First-principles data

crystal & symmetry & case & functional & result & lab value \\
\hline
In4Te2SeS & - & 2D slab & DFT (LDA) & lattice constant a 4.050 Å; lattice constant b 6.966 Å; mean distance to the nearest neighbour 2.617 Å; height between the outermost atoms 5.683 Å & - \\
Sn3GeSi2N8 & No. 6 & - & DFT-PBEsol & lattice constant a 8.247 Å; lattice constant b 3.178 Å; lattice constant c 8.304 Å; density 5.193 g/cm³; mean distance to the nearest neighbour 1.841 Å; β of the conventional cell 118.7 ° & - \\
Y10FeIn3 & P63/mmc & - & DFT-PBE & lattice constant a 9.744 Å; lattice constant c 9.690 Å & - \\
HfZrTiSiO8 & No. 119 & - & DFT-PBE & lattice constant a 6.744 Å; lattice constant c 6.214 Å; density 5.566 g/cm³; mean distance to the nearest neighbour 1.794 Å; shortest distance from Ti to its first shell of neighbours 1.801 Å; longest distance from Ti to its first shell of neighbours 1.801 Å & - \\
GaAlO3 & R-3 & - & DFT-PBE & lattice constant a 4.924 Å; lattice constant c 13.39 Å; density 5.130 g/cm³; mean distance to the nearest neighbour 1.897 Å; shortest distance from Al to its first shell of neighbours 1.888 Å; longest distance from Al to its first shell of neighbours 1.972 Å & - \\
rock-salt AlSb & No. 225 & - & DFT-PBE & lattice constant a 5.756 Å; density 5.181 g/cm³; mean distance to the nearest neighbour 2.878 Å; shortest distance from Al to another atom 2.878 Å & AlSb (F-43m): density = 4.26 g/cm³ (300 K) \\
HfZrW2Mo2 & No. 44 & at 6 GPa & DFT-r2SCAN & lattice constant a 5.298 Å; lattice constant b 5.347 Å; lattice constant c 7.526 Å; density 12.92 g/cm³; mean distance to the nearest neighbour 2.807 Å; shortest distance from W to its first shell of neighbours 2.661 Å & - \\
Ti8Al4CN3 & No. 164 & - & DFT-PBE & lattice constant a 3.013 Å; lattice constant c 27.30 Å; density 4.215 g/cm³; mean distance to the nearest neighbour 2.277 Å; shortest distance from N to its first shell of neighbours 2.085 Å; longest distance from N to its first shell of neighbours 2.092 Å & - \\
SiO2 & No. 182 & +1.2% (0001) biaxial strain & DFT-PBE & lattice constant a 5.173 Å; lattice constant c 8.607 Å; density 2.001 g/cm³; mean distance to the nearest neighbour 1.620 Å; shortest distance from O to its first shell of neighbours 1.615 Å; longest distance from O to its first shell of neighbours 1.624 Å & unstrained SiO2 (amorphous, silica glass): density = 2.21 g/cm³; unstrained SiO2 (β-tridymite (intermediate), P6322): a = 5.01 Å \\
HfZrSe4 & - & 2D slab & DFT-PBEsol & lattice constant a 3.736 Å; lattice constant b 12.91 Å; mean distance to the nearest neighbour 2.665 Å; height between the outermost atoms 3.162 Å; shortest distance from Se to its first shell of neighbours 2.658 Å; longest distance from Se to its first shell of neighbours 2.678 Å & - \\
Sn2S3Se & P3m1 & at 1 GPa & PBE+D3(BJ) & lattice constant a 3.696 Å; lattice constant c 11.46 Å; density 5.054 g/cm³; mean distance to the nearest neighbour 2.606 Å; shortest distance from Se to its first shell of neighbours 2.685 Å; longest distance from Se to its first shell of neighbours 2.685 Å & - \\
HgSO4 & No. 31 & - & DFT-r2SCAN & lattice constant a 6.628 Å; lattice constant b 4.796 Å; lattice constant c 4.849 Å; density 6.392 g/cm³; mean distance to the nearest neighbour 1.611 Å & a = 6.572, b = 4.778, c = 4.812 Å (diffraction, on the paper's own axes), density = 6.47 g/cm³ \\
CrBiMoSb3 & No. 6 & under uniaxial strain of +2.4% in the [100] direction & DFT-PBEsol & lattice constant a 6.327 Å; lattice constant b 3.221 Å; lattice constant c 6.920 Å; density 8.508 g/cm³; mean distance to the nearest neighbour 2.731 Å; shortest distance from Mo to its first shell of neighbours 2.704 Å & - \\
InGaAlN3 & No. 156 & - & DFT-PBE & lattice constant a 3.297 Å; lattice constant c 16.23 Å; density 5.511 g/cm³; mean distance to the nearest neighbour 1.965 Å; shortest distance from In to its first shell of neighbours 2.096 Å; longest distance from In to its first shell of neighbours 2.203 Å & - \\
Zr4Mo2CN & No. 164 & - & DFT-PBE & lattice constant a 3.187 Å; lattice constant c 14.77 Å; density 7.452 g/cm³; mean distance to the nearest neighbour 2.454 Å & - \\
IrNiSi2 & No. 25 & - & DFT-PBEsol & lattice constant a 2.906 Å; lattice constant b 3.470 Å; lattice constant c 4.933 Å; density 10.25 g/cm³; mean distance to the nearest neighbour 2.358 Å; shortest distance from Ni to its first shell of neighbours 2.298 Å & - \\